Measurements on unstrained AgTlSe2 (P-31m) find a volume of 28.01 Å³/atom (diffraction). At the PET-OMAD-S (machine-learned potential) level, chalcopyrite AgTlSe₂ (-2.25% biaxial strain in the (100) plane) shows a V/N of 28 Å³ per atom.

At the hybrid DFT (HSE06) level, La₃YO [Pm3̄m, #221] (at 0.5 GPa) shows a V/N of 28 Å³ per atom.

According to LAK, SnAs [P6₃/mmc, #194] has a V/N of 30 Å³ per atom.

At the PET-OMAD-S (machine-learned potential) level, CdZn3Se2Te2 [Cm] shows a V/N of 27 Å³ per atom.

According to DFT (PBEsol), ZrIn₃ [I4/mmm, #139] (-1.2% biaxial strain in the (001) plane) has a V/N of 21 Å³ per atom.

According to hybrid DFT (HSE06), PbMg5Se6 [C2/m] has a V/N of 22 Å³ per atom.

According to DFT (r2SCAN), NaTlS₅ [Cm, #8] has a V/N of 25 Å³ per atom.

According to DFT (PBEsol), W₂IrCo [I4/mmm, #139] has a V/N of 14 Å³ per atom.

At the hybrid DFT (HSE06) level, Ta₃CuZn₂ [P4/mmm, #123] shows a V/N of 16 Å³ per atom.

According to DFT (r2SCAN), W₂IrPt [Pmmm, #47] has a V/N of 15 Å³ per atom.

Measurements on InTaO4 (P2/c) find a volume of 11.98 Å³/atom (diffraction). According to AM05, wolframite-type InTaO₄ has a V/N of 12 Å³ per atom.

At the r2SCAN+D4 level, RbNaAuBi [Ama2, #40] shows a V/N of 33 Å³ per atom.

At the SevenNet-l3i5 (machine-learned potential) level, Fe3CoMn2 [P4/mmm] (at 10 GPa) shows a V/N of 11 Å³ per atom.

At the PET-OMat-S (machine-learned potential) level, CsSiS3 [P-1] shows a V/N of 29 Å³ per atom.

According to GAM, K2HfBr6 [C2/m] has a V/N of 35 Å³ per atom.

According to PET-OMat-S (machine-learned potential), Al2CO [I-42d] has a V/N of 11 Å³ per atom.

According to SevenNet-l3i5 (machine-learned potential), Ag4OBrI [I4mm] has a V/N of 22 Å³ per atom.

According to PET-OMat-S (machine-learned potential), Rb₂HgSiSe₄ [I4̄2m, #121] has a V/N of 31 Å³ per atom.

At the MACE-MPA-0 (machine-learned potential) level, TiCoPtGa [I4̄m2, #119] shows a V/N of 14 Å³ per atom.

According to hybrid DFT (HSE06), In₂MnZnF₆ [Fm3̄m, #225] has a V/N of 15 Å³ per atom.

According to DFT (r2SCAN), MoPt2-type WPt₂ has a V/N of 15 Å³ per atom.

At the DFT (PBEsol) level, Ti₂FeSn₃ [Cmmm, #65] (remark: not the ground state) shows a V/N of 20 Å³ per atom.

At the hybrid DFT (HSE06) level, Hg₂MgZn₃S₄Se₂ [Pm, #6] shows a V/N of 23 Å³ per atom.

According to DFT (PBEsol), WRu₃ [Pmm2, #25] has a V/N of 14 Å³ per atom.

At the DFT (r2SCAN) level, Ca₂MgAsSb [Cmc2₁, #36] (at 6 GPa) shows a V/N of 25 Å³ per atom.

At the DFT (r2SCAN) level, Sr₉P₅N [Cm, #8] shows a V/N of 31 Å³ per atom.

According to r2SCAN+rVV10, Ti6InPb [Pm-3] has a V/N of 18 Å³ per atom.

According to MACE-MPA-0 (machine-learned potential), ordered Sr₀.₅Ca₀.₅O [I4₁/amd, #141] (+1.5% uniaxial strain along [110]) has a V/N of 16 Å³ per atom.

According to DFT (r2SCAN), SrSnV₂O₈ [P3̄m1, #164] (-4.5% biaxial strain in the (11-20) plane) has a V/N of 15 Å³ per atom.

At the DFT (PBEsol) level, MgPt₅P [P4/mmm, #123] shows a V/N of 15 Å³ per atom.

At the DFT (PBEsol) level, In3PTe2 [I4/mmm] shows a V/N of 26 Å³ per atom.

Measurements on unstrained BeO (P63mc) find a volume of 6.90 Å³/atom (diffraction). According to DFT (r2SCAN), wurtzite BeO [P6₃mc, #186] (-2% biaxial strain in the (10-10) plane) has a V/N of 7 Å³ per atom.